orthorhombic CrYGeO5 (space group Pbam) / r2SCAN+U, with HSE06's ε∞ / static dielectric constant 12
rhombohedral SrHfB2O6 (space group R-3) / PBE0 / static dielectric constant 11
zinc-blende MgS / r2SCAN+rVV10 / static dielectric constant 6; vs measured: MgS (rock salt, Fm-3m): static permittivity = 11
orthorhombic AsPO5 (space group P2_12_12_1) / DFT-HSE06 / static dielectric constant 8
orthorhombic V2Mg3O8 (space group Cmce) / r2SCAN0 / static dielectric constant 9; vs measured: static permittivity = 9.1 (orthorhombic, ceramic, at microwave frequency)
orthorhombic HfCa2O4 (space group Pbam) / DFT-r2SCAN / static dielectric constant 17
sulvanite-type TaCu3Te4 / HSEsol / static dielectric constant 8
orthorhombic Lu2Ba2O5 (space group Ima2) / DFT-r2SCAN / static dielectric constant 16
m-HfO2 / DFT-HSE06 / static dielectric constant 17; vs measured: static permittivity = 17 (monoclinic)
monoclinic Gd2O3 (space group C2/m) / r2SCAN, with HSE06's ε∞ / static dielectric constant 24; vs measured: Gd2O3 (bixbyite, Ia-3): static permittivity = 11
orthorhombic TaTl3O4 (space group Imm2) / r2SCANh / static dielectric constant 14
tetragonal BeLiAs (space group P4/nmm) / r2SCANh / static dielectric constant 15
tetragonal VTa9O25 (space group I-4) / DFT-r2SCAN / static dielectric constant 42
Cd2Si2AsP3 (space group C2) / DFT-r2SCAN / static dielectric constant 12
monoclinic Ta2Ca4O9 (space group P2_1/c) / DFT-HSE06 / static dielectric constant 28; vs measured: Ta2Ca4O9 (phase not stated): static permittivity = 22 (ceramic, at microwave frequency)
inverse spinel NiFe2O4 (space group Imma) / r2SCAN+U, with HSE06's ε∞ / static dielectric constant 13; vs measured: NiFe2O4 (spinel, Fd-3m): static permittivity = 8.9 (polycrystal, 298 K)
orthorhombic MgSiN2 (space group Pna21) / DFT-PBEsol / static dielectric constant 9; vs measured: static permittivity = 10 (powder)
brannerite-type V2ZnO6 (space group C2/m) / DFT-r2SCAN / static dielectric constant 19; vs measured: static permittivity = 14.6 (polycrystal, microwave dielectric measurement)
orthorhombic InCl2 (space group Pnna) / r2SCANh / static dielectric constant 14
berthierite (FeSb2S4) / r2SCAN, with HSE06's ε∞ / static dielectric constant 30
monoclinic GeSi2O6 (space group C2) / DFT-r2SCAN / static dielectric constant 5
monoclinic Mo3Cs2O10 (space group C2/c) / r2SCANh / static dielectric constant 7
monoclinic Mg2Ge2As3P (space group C2) / DFT-r2SCAN / static dielectric constant 12
orthorhombic ZnBaCl4 (space group Pnna) / r2SCANh / static dielectric constant 6
Zn3V2O8 (space group Cmce) / r2SCAN0 / static dielectric constant 13
orthorhombic PbCa3Se4 (space group Pmmm) / HSEsol / static dielectric constant 19
YAgTe2 (space group P-421m) / r2SCANh / static dielectric constant 16
wurtz-stannite SnCdLi2S4 / r2SCAN+rVV10 / static dielectric constant 7
monoclinic Ta4Cu2O11 (space group C2/c) / DFT-HSE06 / static dielectric constant 56
CuZn2GaTe4 (space group I-42m) / r2SCANh / static dielectric constant 11
monoclinic VHfO4 (space group C2/m) / r2SCAN+U, with HSE06's ε∞ / static dielectric constant 14
orthorhombic Dy2Se3O12 (space group Pbcn) / DFT-HSE06 / static dielectric constant 6